Calculated properties

ordered ZnS0.75Se0.25 (space group Cm) was studied in LDA (remark: doubtful: it includes the strain energy of another functional's geometry), where its heat of formation equals -0.86 eV per atom. Within PET-OMAD-S (machine-learned potential), TiTa2NbC4 (space group R3m) (remark: without LO-TO splitting) is found to have a highest-frequency Γ mode without LO–TO splitting of 696 cm-1. Within PBEsol, Cr2VAs2I2 (001) (space group C2/m) (12.2 Å thick film) is found to have a total magnetic moment per atom of 1.27 μ_B/atom. Lu2Si2O7 (space group C2/m) was studied in PBE, where its a-axis length equals 6.817 Å, its cell parameter along the b axis equals 8.944 Å, its unit-cell parameter c equals 4.780 Å, its mass density equals 6.040 g cm⁻³, its mean nearest-neighbour (NN) spacing equals 1.749 Å and its interaxial angle β in the conventional cell equals 102.2 degrees. Experimentally, Lu2Si2O7 (C2/m) has a = 6.762, b = 8.835, c = 4.711 Å (293 K, X-ray diffraction, on the paper's own axes) and a density of 6.23 g/cm³ (thortveitite type, monoclinic). F_N in Zr4C3N (space group R-3m) (1/4 substitution) was studied in PBE, where its substitution energy equals -0.45 eV. Within PET-OMat-S (machine-learned potential), NiPd3GeSi3 (space group Pm) is found to have a volume of 14.7 Å3/atom. Within PBE, Y3Ag3Pb2Si (space group P-62m) is found to have a mixing enthalpy with respect to P-62m YAgPb and P-62m YAgSi of 37.3 meV per atom. Mg2Mn3O8 (space group C2/m) was studied in PBEsol, where its volume equals 10.0 Å3/atom. Within r2SCAN, Zn2SnO4 (010) (space group Pbam) (4.9 Å thick film) is found to have an electron affinity χ of 4.08 eV. As measured, Zn2SnO4 (Fd-3m) has an electron affinity of 4.33 eV. Within PET-OMat-S (machine-learned potential), P substituting for N (next to 2 Ti and 4 Zr) in Ti2ZrCN2 (space group I4mm) (1 in 10) is found to have a substitution energy of 3.99 eV. Neutral V_Ba in BaTiO3 (space group Pm) (30 atoms per supercell, pure elements as reference) was studied in MACE-MPA-0 (machine-learned potential), where its defect formation energy equals 8.23 eV. Within HSEsol, In3GaAl2P6 (space group P3m1) is found to have a calculated largest energy gap near the Fermi level of 1.626 eV and a calculated HOMO-LUMO energy gap ΔE_HL of 1.626 eV.